DFT results

Compound	Space group	Case	lab value	Theory	Remark	Result
Sr2PdO3	Immm	+0.75% biaxial strain in the (100) plane	-	r2SCAN	-	lowest Γ-point phonon frequency excluding acoustic modes (imaginary reported as negative) -72.49 cm^-1
ordered Na₀.₅Li₀.₅Ta₀.₅Nb₀.₅O₃	R3, rhombohedral	ε_[11̄00] = +1%, uniaxial	-	PBE0@PBE	-	calculated lowest direct bandgap 5.738 eV
LiS₄SbZn	I4̄, tetragonal	under 0.5 GPa pressure	-	MACE-MPA-0+D3(BJ) (machine-learned potential)	-	Hill shear modulus 16.94 GPa; Young's modulus E in the Hill approximation 44.07 GPa; single-crystal elastic constant C11 52.68 GPa; single-crystal elastic constant C12 19.80 GPa; single-crystal elastic constant C13 35.00 GPa; single-crystal elastic constant C33 52.38 GPa
ScAlO3	Cm	-	ScAlO3 (perovskite, Pnma): density 4.28 g/cm³	r2SCAN	-	cell length a 11.73 Å; lattice parameter b 3.029 Å; unit cell dimension c 6.323 Å; theoretical density 3.707 g/cm3; average nearest-neighbor distance ⟨dNN⟩ 1.886 Å; angle between the a and c axes of the conventional cell 107.0 °
molybdenum ruthenium phosphide Mo₃Ru₃P₂	Pm, monoclinic	-	-	PBEsol	-	formation energy from the elements -0.17 eV atom⁻¹
ordered As₂S₁.₅Te₁.₅	C2/m, monoclinic	-	-	optB88-vdW	-	cell volume per atom 26.1 Å³/atom
tin silicide SnSi₅	P3m1, trigonal	-	-	r2SCAN	-	calculated Eg 0.24 eV
ordered Hf₀.₅Zr₀.₅Mo₀.₅W₀.₅O₄	P2, monoclinic	-	-	LDA	doubtful: it includes the strain energy of another functional's geometry	formation energy from the elements -2.83 eV atom⁻¹
FeAl2	I4/mmm	on the lattice of RuAl2	-	PBEsol	-	lowest Γ-point phonon frequency excluding acoustic modes (imaginary reported as negative) 219.7 cm^-1
Ba2ZrTiO6	P4mm	-	-	rSCAN	-	calculated lowest direct bandgap 2.851 eV
GeHfO₈Sn₂	Cm, monoclinic	-	-	SevenNet-0 (machine-learned potential)	-	cell volume per atom 13.4 Å³/atom
InGaSb2	P3m1	-	-	LDA	-	lowest Γ-point phonon frequency excluding acoustic modes (imaginary reported as negative) 31.73 cm^-1
ordered Cd₀.₅Zn₀.₅Te	R3m, rhombohedral	-	-	MACE-MPA-0 (machine-learned potential)	-	lowest Γ-point phonon frequency excluding acoustic modes (imaginary reported as negative) 32.08 cm^-1
H (hydrogen)	Cmmm, orthorhombic	shear strain of +0.75% between the [010] and [100] directions	unstrained H2 (solid, P63/mmc): band gap 15.0 eV (solid molecular hydrogen)	LDA	-	calculated lowest direct bandgap 8.251 eV
cubic LAO	Pm3̄m, cubic	-	a = 3.778 Å (perovskite); LaAlO3 (pseudocubic perovskite, R-3c): density 6.51 g/cm³ (single crystal, 298 K)	PBE	-	cell length a 3.819 Å; theoretical density 6.374 g/cm3; average nearest-neighbor distance ⟨dNN⟩ 2.068 Å
gallium aluminum oxide GaAlO₃	R3m, rhombohedral	-	GaAlO3 (alloy, R-3c): band gap 6.45 eV (film, XPS energy-loss onset)	GW (G0W0 from PBE)	-	calculated lowest direct bandgap 5.048 eV
GaP (gallium phosphide)	R3̄m, rhombohedral	-	GaP (F-43m): shear modulus 55.3 GPa (isotropic average of measured elastic constants), Young's modulus 139 GPa (polycrystal, 298 K)	PBEsol	-	Hill shear modulus 52.65 GPa; Young's modulus E in the Hill approximation 129.0 GPa; single-crystal elastic constant C11 152.7 GPa; single-crystal elastic constant C12 44.43 GPa; single-crystal elastic constant C13 30.17 GPa
InAsO4	P3121	on the lattice of InPO4	-	HSE06@PBE	-	calculated Eg 4.11 eV
tin cadmium zinc oxide SnCdZn₂O₄	Pm, monoclinic	-	-	SCAN	doubtful: it includes the strain energy of another functional's geometry	formation energy from the elements -1.39 eV atom⁻¹
lead cadmium telluride PbCdTe₂	R3̄m, rhombohedral	(0001) plane strained biaxially by +0.5%	-	PBE	-	lattice strain Δd/d0 of the (0001) planes -0.524 %
ordered Mg₀.₃₇₅Zn₀.₆₂₅O	Pm, monoclinic	+2% strain along the [001] axis, no transverse cell relaxation	-	PW91	-	harmonic mean of the directional hole effective masses 0.726 mₑ
ordered TlBr₀.₅Cl₀.₅	P4/mmm, tetragonal	-	-	PBEsol	doubtful	harmonic mean of the directional hole effective masses 0.318 mₑ
Li₄Sr intermetallic	P6₃/mmc, hexagonal	ε_[0001] = -2.4%, uniaxial	-	PBE	-	mean transverse normal strain 0.503 %
ordered In₀.₇₅Ga₀.₂₅P	Pmmm, orthorhombic	under 3 GPa pressure	-	PW91	doubtful	density of states N(E) averaged over approximately EF ± 0.2 eV 0.370 states/eV per atom